Calculated properties

At the r2SCAN+rVV10 level, tetragonal FeAgSiO₄ [I4̄] shows an atomic volume of 14 Å3/atom.
At the DFT (r2SCAN) level, tetragonal AlKH₄ [I4₁/amd] shows an atomic volume of 17 Å3/atom. In experiments on AlKH4 (I41/a), the volume is 15.62 Å³/atom (diffraction).
At the r2SCAN+rVV10 level, orthorhombic YbBr₂ [Pnma] shows an atomic volume of 27 Å3/atom. In the lab, YbBr2 (Pnnm) shows a volume of 33.46 Å³/atom (diffraction).
At the DFT-PBEsol level, trigonal VNaTeO₆ [P3] shows an atomic volume of 13 Å3/atom.
At the DFT (r2SCAN) level, hexagonal Re₂Eu [P6₃/mmc] shows an atomic volume of 19 Å3/atom.
According to DFT (r2SCAN), orthorhombic CuAgS [Pnma] has an atomic volume of 16 Å3/atom. Experimentally, CuAgS (Pmc21) has a volume of 17.58 Å³/atom (13 K, diffraction).
At the DFT (r2SCAN) level, orthorhombic KN₅ [Cmcm] shows an atomic volume of 17 Å3/atom.
At the DFT (r2SCAN) level, Er2NiGe6 [Amm2] shows an atomic volume of 19 Å3/atom.
According to DFT (r2SCAN), BiAsTeS2 [P21/c] has an atomic volume of 29 Å3/atom.
According to hybrid DFT (HSE06), sulvanite-type Cu3TaSe4 [P-43m] has an atomic volume of 24 Å3/atom.
At the DFT-PBE level, orthorhombic BaH₂ shows an atomic volume of 19 Å3/atom. Experiment gives BaH2 (Pnma) a volume of 18.54 Å³/atom (diffraction).
At the DFT (r2SCAN) level, rhombohedral Ni₂TiMgSb₂ [R3m] shows an atomic volume of 18 Å3/atom.
According to r2SCAN+rVV10, trigonal InCuRb₂Cl₆ [P3̄m1] has an atomic volume of 26 Å3/atom.
At the DFT (r2SCAN) level, orthorhombic Sn₂Fr₄S₅ [Cmc2₁] shows an atomic volume of 41 Å3/atom.
At the r2SCAN+rVV10 level, monoclinic Ni₃Ca₂O₆ [C2/m] shows an atomic volume of 11 Å3/atom.
According to r2SCAN+rVV10, Mn3CoSi [Cmcm] has an atomic volume of 12 Å3/atom.
According to r2SCAN+rVV10, PdCl3 [Immm] has an atomic volume of 22 Å3/atom.
At the DFT (r2SCAN) level, monoclinic Ga₈Pt₃U₃ [C2/m] shows an atomic volume of 18 Å3/atom.
At the DFT (r2SCAN) level, monoclinic Ag₄La₄O₉ [Cm] shows an atomic volume of 18 Å3/atom.
According to r2SCAN+U, tetragonal TcMnSr₂O₆ [P4/mmm] has an atomic volume of 12 Å3/atom.
According to r2SCAN+rVV10, rhombohedral NbBS [R3m] has an atomic volume of 14 Å3/atom.
At the r2SCANh level, trigonal AlSiCN [P3m1] shows an atomic volume of 10 Å3/atom.
According to r2SCANh, monoclinic WCd₂MgO₆ [C2/m] has an atomic volume of 11 Å3/atom.
At the DFT (r2SCAN) level, tetragonal Ni₄ScAs₂ [P4₂/mnm] shows an atomic volume of 13 Å3/atom.